[PET-MAD-S 1.6 (machine-learned potential)] BInN2 (No. 115) (remark: without LO-TO splitting): highest optical phonon frequency at Γ = 905 cm^-1
[SevenNet-l3i5 (machine-learned potential)] ordered HfPtZn0.5Hg0.5 (No. 12), (001) plane strained biaxially by +0.8%: average volume per atom = 18 Å^3/atom
[r²SCAN+rVV10] S3Ti (No. 63), (010) plane strained biaxially by -1.5%: total energy per atom referenced to zero strain = 4.407 meV atom⁻¹, mean in-plane stress σ∥ (positive = tensile) = -2.573 GPa
[DFT-LDA] LuNa3O3 (No. 221): E_form = -2.3 eV atom⁻¹
[GGA-PBEsol] GaLiY (No. 194), 4 GPa: average volume per atom = 19 Å^3/atom
[r²SCAN] BaSrPtSi (R3m): E_form = -0.8 eV atom⁻¹
[r²SCAN] Cs2I6Po (No. 87), +4.5% (001) biaxial strain, out-of-plane dimension fixed: mean nearest-neighbor separation = 3.289 Å, minimum first-shell distance around Po = 3.019 Å, longest Po bond length in the first coordination shell = 3.028 Å
[WC] AlCoNbNi (No. 216), uniaxial [111] strain of +2%: D(E) averaged from about 0.2 eV below to about 0.2 eV above EF = 1.034 states/eV per atom, average Fermi velocity = 2.087 10⁵ m/s, spin polarisation of the electronic states near the Fermi level = -21.43 %, largest atomic spin magnetic moment = 0.478 μ_B
[rVV10] cubic Laves phase Cr2Nb: frequency of the lowest Γ-point optical mode (negative values denote imaginary frequencies) = 189.9 cm^-1
[r²SCAN+D3(BJ)] Se3Zr (No. 11): average volume per atom = 24 Å^3/atom; vs experiment: volume 23.89 Å³/atom (diffraction)
[HSE06+BSE] ClLiO2 (No. 15): binding energy E_bind of the lowest momentum-direct exciton = 2.242 eV
[HSE] sulvanite-type Cu3VTe4 (P-43m): calculated Eg^dir = 1.366 eV
[PET-OMAD-S (machine-learned potential)] ordered Sn0.5Si0.5PbO4 (No. 12) (remark: without LO-TO splitting): highest optical phonon frequency at Γ = 711 cm^-1
[MS-PBEl] AuNb3 (No. 123): calculated band-gap energy = 0.0 eV; vs experiment: AuNb3 (Pm-3n): band gap 0 eV (a metal, no gap)
[PBEsol+SOC] InLaSc2 (No. 123), in the LaY2In lattice: calculated band-gap energy = 0.0 eV
[PBEsol+D3(BJ)] Ba3O9W2 (No. 166): E_form = -2.8 eV atom⁻¹
[r²SCAN] AlGaLaZn2 (No. 44): λe-ph = 0.339, electron mean free path at 300 K = 11.00 nm
[PET-OMat-S (machine-learned potential)] ordered AlP0.6Sb0.4 (No. 160), (10-10) plane strained biaxially by -4.5% (remark: without LO-TO splitting): highest optical phonon frequency at Γ = 457 cm^-1
[r²SCAN] CdZr2 (No. 139): basal-plane ρλ = 11.22 10⁻¹⁶ Ω m², (ρλ)_c = 17.55 10⁻¹⁶ Ω m²
[r²SCAN+rVV10] GeNi7 (No. 225), (001) plane strained biaxially by +3.6%: D(E) averaged from about 0.2 eV below to about 0.2 eV above EF = 0.921 states/eV per atom, spin polarisation of the electronic states near the Fermi level = -60.00 %, largest atomic spin magnetic moment = 0.835 μ_B, total energy per atom referenced to zero strain = 20.46 meV atom⁻¹, mean in-plane stress σ∥ (positive = tensile) = 7.623 GPa
[r²SCAN+D3(BJ)-ATM] Ti2Ta2SeS (Imma): D(E) averaged from about 0.4 eV below to about 0.4 eV above EF = 0.521 states/eV per atom, TiTaSe–TiTaS mixing energy (P4/nmm endmembers as reference) = 4.131 meV atom⁻¹
[DFT-LDA] CuNaS (No. 187) (remark: doubtful: the gap is so narrow that the bands may be inverted): hole effective mass (harmonic mean over directions) = 0.395 m₀
[r²SCAN] Ga3AlAs2Bi2 (Cmm2), on the lattice of Ga3AlAs2Sb2: mean nearest-neighbor separation = 2.516 Å, avg. NN distance at the Bi site (4 neighbors) = 2.650 Å
[LAK] chalcopyrite As2GeZn (remark: doubtful: it includes the strain energy of another functional's geometry): E_form = -0.2 eV atom⁻¹; vs experiment: formation enthalpy -73.2 kJ/mol, or -0.19 eV/atom
[GGA-PBEsol] RhSc2Zn (No. 123) (remark: doubtful): average Fermi velocity = 3.777 10⁵ m/s
[DFT-LDA] Br2Li4O (No. 139) (remark: without LO-TO splitting): highest optical phonon frequency at Γ = 548 cm^-1
[r²SCAN] ordered Mo0.25W0.75Ge2 (No. 71): average volume per atom = 15 Å^3/atom
[DFT-LDA] Fe2Si (No. 164), (0001) plane strained biaxially by +1%: average volume per atom = 10 Å^3/atom
[r²SCAN] ordered Zn0.5Hg0.5PbS2 (No. 111): hole effective mass (harmonic mean over directions) = 0.696 m₀
[GGA-PBEsol] Cu5Ge (Cmmm), on the lattice of Cu5Si: D(E) averaged from about 0.2 eV below to about 0.2 eV above EF = 0.299 states/eV per atom
[SOGGA] Nb2O6Pb (No. 12): average volume per atom = 15 Å^3/atom; vs experiment: Nb2O6Pb (R3m): volume 13.62 Å³/atom (diffraction)
[r²SCAN] Ga3In2P3Se2Te (No. 25): mean bond length at the Te site for 2-fold coordination = 2.721 Å